First-principles data

According to DFT (r2SCAN), β-tungsten monoboride (uniaxial strain ε = +1% along [001]) has a wavenumber of the lowest-lying optical phonon at the Brillouin zone centre (negative if imaginary) of 159.2 cm-1. At the hybrid DFT (HSE06) level, TiWPtAl3 (Amm2) shows a wavenumber of the lowest-lying optical phonon at the Brillouin zone centre (negative if imaginary) of 112.6 cm-1. According to PET-MAD-S 1.6 (machine-learned potential), GaB3N4 (No. 6) (in the unit cell of ScB3N4) has a wavenumber of the lowest-lying optical phonon at the Brillouin zone centre (negative if imaginary) of 200.8 cm-1. According to DFT (r2SCAN), In2ScLaO6 (No. 148) (in the unit cell of LaAlIn2O6) has a wavenumber of the lowest-lying optical phonon at the Brillouin zone centre (negative if imaginary) of 109.7 cm-1, an average high-frequency dielectric constant of 3.866, a directionally averaged long-wavelength refractive index of 1.966 and a birefringence (n_e − n_o) of -0.046. At the MACE-MPA-0 (machine-learned potential) level, Pb2Sn2SeTe3 (R3m) (+1% biaxial strain in the (0001) plane, other dimensions held) shows a wavenumber of the lowest-lying optical phonon at the Brillouin zone centre (negative if imaginary) of 21.49 cm-1. According to hybrid DFT (HSE06), BaPdSiGe2 (I4mm) (+2% biaxial strain in the (100) plane) has a wavenumber of the lowest-lying optical phonon at the Brillouin zone centre (negative if imaginary) of 100.4 cm-1. According to PET-OMat-S+D3(BJ) (machine-learned potential), stannite Cu2HgGeTe4 (I-42m) has a wavenumber of the lowest-lying optical phonon at the Brillouin zone centre (negative if imaginary) of 28.46 cm-1, a direction-averaged lattice contribution to the thermal conductivity at 300 K of 2.003 W/(m K), a 300 K lattice thermal conductivity (LTC) transverse to the c axis of 2.239 W/(m K), a lattice thermal conductivity in the c direction at 300 K of 1.531 W/(m K) and a κ_l,avg (300 K, no isotope scattering) of 2.020 W/(m K). According to hybrid DFT (HSE06), AgPdNb4 (No. 65) has a wavenumber of the lowest-lying optical phonon at the Brillouin zone centre (negative if imaginary) of 79.81 cm-1. According to PET-OMat-S (machine-learned potential), AlInPSb (No. 160) (in the unit cell of InAlAsSb) has a wavenumber of the lowest-lying optical phonon at the Brillouin zone centre (negative if imaginary) of 37.84 cm-1. At the hybrid DFT (HSE06) level, CuAgZnSiSe4 (I-4) shows a wavenumber of the lowest-lying optical phonon at the Brillouin zone centre (negative if imaginary) of 50.43 cm-1. At the DFT (PBEsol) level, AgFr2AsCl6 (No. 225) shows a wavenumber of the lowest-lying optical phonon at the Brillouin zone centre (negative if imaginary) of 39.83 cm-1, an average high-frequency dielectric constant of 5.392, a directionally averaged long-wavelength refractive index of 2.322 and a birefringence (n_e − n_o) of 0.000. At the DFT (PBEsol) level, CsClF6 (No. 148) shows a wavenumber of the lowest-lying optical phonon at the Brillouin zone centre (negative if imaginary) of 36.55 cm-1, an average high-frequency dielectric constant of 2.425, a directionally averaged long-wavelength refractive index of 1.557 and a birefringence (n_e − n_o) of 0.021. According to DFT (PBEsol), AlIn3As2Sb2 (No. 35) (uniaxial strain ε = +1% along [010]) has a wavenumber of the lowest-lying optical phonon at the Brillouin zone centre (negative if imaginary) of 40.92 cm-1. At the DFT (r2SCAN) level, InLuSe2 (No. 160) ((0001) biaxial strain, ε_∥ = +1%, ε_⊥ = 0) shows a wavenumber of the lowest-lying optical phonon at the Brillouin zone centre (negative if imaginary) of 35.90 cm-1. At the DFT (r2SCAN) level, ordered Hg0.4Cd0.6 (No. 12) (remark: doubtful: it relaxed to a cell whose proportions differ from the given one's by over 8%) shows a wavenumber of the lowest-lying optical phonon at the Brillouin zone centre (negative if imaginary) of 42.32 cm-1. At the SevenNet-l3i5 (machine-learned potential) level, Sr2AgAuPd2Si4 (C222) shows a wavenumber of the lowest-lying optical phonon at the Brillouin zone centre (negative if imaginary) of 48.38 cm-1. According to rVV10, rhombohedral sulfur (No. 148) (under 2 GPa pressure) has a wavenumber of the lowest-lying optical phonon at the Brillouin zone centre (negative if imaginary) of 117.4 cm-1. According to hybrid DFT (HSE06), Ga3ScZn2O8 (No. 166) has a wavenumber of the lowest-lying optical phonon at the Brillouin zone centre (negative if imaginary) of 126.3 cm-1. At the DFT (PBEsol) level, marcasite-type FeSe2 (Pnnm) (+2% biaxial strain in the (010) plane) shows a wavenumber of the lowest-lying optical phonon at the Brillouin zone centre (negative if imaginary) of 146.2 cm-1, a direction-averaged lattice contribution to the thermal conductivity at 300 K of 23.11 W/(m K) and a κ_l,avg (300 K, no isotope scattering) of 27.09 W/(m K). When unstrained FeSe2 (Pnnm) is measured, the thermal conductivity is 7.96 W/(m K) (polycrystal, 99.7% dense, 300 K, less the electrons' part, laser flash). At the DFT (PBEsol) level, LuBaO2Cl (No. 99) shows a wavenumber of the lowest-lying optical phonon at the Brillouin zone centre (negative if imaginary) of 106.9 cm-1, an average high-frequency dielectric constant of 3.540, a direction-averaged lattice contribution to the thermal conductivity at 300 K of 8.015 W/(m K), a 300 K lattice thermal conductivity (LTC) transverse to the c axis of 10.51 W/(m K), a lattice thermal conductivity in the c direction at 300 K of 3.021 W/(m K) and a κ_l,avg (300 K, no isotope scattering) of 8.040 W/(m K). At the hybrid DFT (HSE06) level, GaCuNiLa (No. 160) shows a wavenumber of the lowest-lying optical phonon at the Brillouin zone centre (negative if imaginary) of 84.21 cm-1. At the Tersoff (force field) level, ordered Ge0.375Si0.625 (No. 160) (uniaxial strain ε = -0.8% along [0001]) shows a wavenumber of the lowest-lying optical phonon at the Brillouin zone centre (negative if imaginary) of 78.03 cm-1. At the DFT (r2SCAN) level, CuSrH3 (No. 36) (under 5 GPa pressure) shows a wavenumber of the lowest-lying optical phonon at the Brillouin zone centre (negative if imaginary) of 112.2 cm-1, an average high-frequency dielectric constant of 5.888 and a directionally averaged long-wavelength refractive index of 2.426. According to DFT (r2SCAN), ordered ZnS0.5Te0.5 (No. 156) (+1.2% biaxial strain parallel to (11-20)) has a wavenumber of the lowest-lying optical phonon at the Brillouin zone centre (negative if imaginary) of 29.98 cm-1.